Calculated properties

DFT-r2SCAN gives intermetallic Mg5Ag2Zn [No. 55] a density of states within about 0.4 eV of the Fermi energy of 0.279 states/eV per atom.
DFT-PBEsol predicts that Al incorporated on the Si sublattice (Al_{Si}) (site 1 of 2) in C6Nb3Si2W [No. 156] (1 in 6) has a density of states within about 0.4 eV of the Fermi energy of 0.427 states/eV per atom.
GAM predicts that TlCO2H(001) surface [No. 52] (5.8 Å film) has a calculated energy band gap of 2.83 eV.
DFT-r2SCAN gives a neutral vacancy on the Ga sublattice (V_{Ga}) in scandium indium gallium nitride (ScInGa2N4) [No. 12] (32-atom cell) (remark: doubtful: the moment doesn't fit the electron count, so bands are partly filled on this k-mesh) a total spin magnetic moment of the cell of 2.841 μB and a largest on-site spin moment of 0.363 μB.
optB88-vdW predicts that a neutral vacancy on the Au sublattice (V_{Au}) (next to 1 Au, 5 Hf and 4 Rh) in intermetallic Hf2RhAu3 [No. 99] (24-atom cell) has a density of states within about 0.4 eV of the Fermi energy of 0.459 states/eV per atom.
Measurements on KInTe2 (I4/mcm) find a volume of 33.53 Å³/atom (diffraction). r2SCAN+SOC gives potassium indium telluride (KInTe2) [No. 140] a volume per atom of 35.2 Å³/atom.
DFT-HSE06 gives O incorporated on the N sublattice (O_{N}) (site 7 of 7) in AlB3Ga3N7 [No. 160] (14.3% O) a calculated energy of the lowest unoccupied state relative to the highest occupied state of 0.655 eV, a total spin magnetic moment of the cell of 1 μB and a largest on-site spin moment of 0.116 μB.
r2SCAN+SOC gives a neutral C interstitial in Rh3IrGe4 [Pm] (32-atom cell, from the pure elements) (remark: doubtful: it includes the strain energy of another functional's geometry) an energy of formation of 2.00 eV.
DFT-PBEsol predicts that Ta4Nb2MoWCo4 [Amm2] has a volume per atom of 14.7 Å³/atom.
WC gives a (010)-oriented surface of magnesium zinc selenide (MgZnSe2) [No. 26] (14.2 Å film) (remark: doubtful: it includes the strain energy of another functional's geometry) a surface energy of 0.48 J/m^2.
DFT (LDA) gives barium strontium telluride (BaSrTe2) [No. 160] an average electron effective mass of 0.49 m_e.
PBEsol+SOC gives intermetallic Sc2RuCo(110) surface [No. 225] (4.4 Å film) a calculated energy band gap of 0.00 eV.
DFT-r2SCAN predicts that a (11-20)-oriented surface of titanium copper gallium nitride (Ti4CuGaN2) [No. 187] (4.4 Å film) has a surface energy of 2.22 J/m^2.
PET-OMat-S (machine-learned potential) predicts that BiSc4SeTe2 [No. 139] has an E_form of -1.08 eV per atom.
DFT-r2SCAN gives a neutral vacancy on the Se sublattice (V_{Se}) (site 1 of 2) in hafnium indium selenide (HfInSe2) [No. 160] (28-atom cell, from the pure elements) an energy of formation of 3.65 eV.
DFT-r2SCAN predicts that intermetallic Fe2Co2PtNi(10-10) surface [No. 164] (7.0 Å film) (remark: doubtful: the cells may differ in a second way, such as a distortion that only some of them made, so their differences needn't come from the stated change) has a work function φ of 4.59 eV.
Experimentally, undoped Gd2O5Si (P21/c) has a band gap of 5.95 eV. DFT-HSE06 gives Al incorporated on the Si sublattice (Al_{Si}) in Gd2O5Si [No. 14] (1 in 4) a calculated maximum gap around the Fermi energy of 4.984 eV, a calculated energy of the lowest unoccupied state relative to the highest occupied state of 1.070 eV, a total spin magnetic moment of the cell of 55 μB and a largest on-site spin moment of 6.941 μB.
DFT-PBEsol gives sodium aluminum selenide (NaAlSe2) [No. 15] a volume per atom of 24.0 Å³/atom.
DFT-HSE06 predicts that Ga substituting for Si (site 5 of 5) in W3Si5C8 [Cm] (1 in 10) (remark: doubtful: the cell isn't fully relaxed) has a density of states within about 0.4 eV of the Fermi energy of 0.124 states/eV per atom.
PET-MAD-S 1.6 (machine-learned potential) predicts that P incorporated on the Se sublattice (P_{Se}) (site 2 of 2) in yttrium indium selenide (Y4InSe3) [No. 139] (1 in 15) has a substitution energy E_sub of 0.22 eV.
DFT (LDA) predicts that the (101) surface of SrFe2P2 [I4/mmm] (3.6 Å film) has a magnetic moment per atom of 0.75 Bohr magnetons per atom.
PET-OMat-S (machine-learned potential) gives Zn incorporated on the Pt sublattice (Zn_{Pt}) in intermetallic Pt4Ag5 [No. 139] (1 in 12) a substitution energy E_sub of -1.04 eV.
r2SCAN+SOC predicts that intermetallic SrRu2IrGa4 [No. 166] has a density of states within about 0.4 eV of the Fermi energy of 0.481 states/eV per atom.
DFT-HSE06 gives a neutral vacancy on the Sr sublattice (V_{Sr}) in B2O6PbSr [No. 148] (40-atom cell) a calculated maximum gap around the Fermi energy of 2.683 eV, a calculated energy of the lowest unoccupied state relative to the highest occupied state of 0.044 eV, a total spin magnetic moment of the cell of 2 μB and a largest on-site spin moment of 0.159 μB.